First-principles data

Mn₃S₂Te (space group P3m1, no. 156)
functional: r²SCAN
remark: not the ground state
theoretical band gap: 0.00 eV

Cr-Re compound CrRe (space group Pm3̄m, no. 221), at 16 GPa
functional: PBEsol
theoretical band gap: 0.00 eV

Al-W-Co compound AlWCo₆ (space group P6̄m2, no. 187)
functional: r²SCAN
theoretical band gap: 0.00 eV

Ce₂SnPbO₆ (cerium tin lead oxide) (space group R3, no. 146)
functional: r²SCAN
remark: doubtful: this method may have relaxed the cell to another structure than the given one
theoretical band gap: 1.56 eV

lithium scandium tetrafluoride (space group R3̄m, no. 166), +4.5% shear strain between [0001] and [1-100]
functional: GW (G0W0 from PBE)
theoretical band gap: 10.24 eV

Ca₂Sc₂CAs₂ (space group P6̄m2, no. 187), +3.6% uniaxial strain along [0001]
functional: HSE06
theoretical band gap: 0.00 eV

Y₂ScInN₄ (yttrium scandium indium nitride) (space group P2/m, no. 10)
functional: r2SCAN0
theoretical band gap: 2.86 eV

B₂NP (space group P6̄m2, no. 187), at 3 GPa
functional: r2SCAN+rVV10
theoretical band gap: 0.54 eV

HfZrSnS₆ (hafnium zirconium tin sulfide), freestanding sheet, +1.2% biaxial strain in its plane
functional: HSE06
theoretical band gap: 1.57 eV

Ir₅B₄ (iridium boride) (space group P6₃/mmc, no. 194)
functional: RPBE
theoretical band gap: 0.00 eV

TiPt₃SSe₇ (space group P3m1, no. 156), +1.2% biaxial strain in the (11-20) plane
functional: PBE+D3(BJ)
theoretical band gap: 0.00 eV

ZrSiC₂ (space group P6₃mc, no. 186)
functional: HSE06
theoretical band gap: 1.27 eV

WMoS₂Se₂ (space group Pm, no. 6), -1.5% biaxial strain in the (001) plane
functional: HSE06@PBE
theoretical band gap: 1.24 eV
lab value: WMoS2Se2 (alloy, P63/mmc): optical gap 1.74 eV (nanostructure, UV-Vis absorbance)

barium indate (space group I4/mmm, no. 139)
functional: r²SCAN
theoretical band gap: 0.00 eV
lab value: Ba2In2O5 (Ima2): optical gap 2.94 eV (at an unstated temperature, by diffuse reflectance spectroscopy, on a polycrystal)

ordered MgS₀.₅Se₀.₅ (space group R3m, no. 160)
functional: HSE03
theoretical band gap: 3.57 eV

LuF3 (space group P-3c1), +3.6% uniaxial strain along [0001]
functional: HSE06@PBE
theoretical band gap: 10.63 eV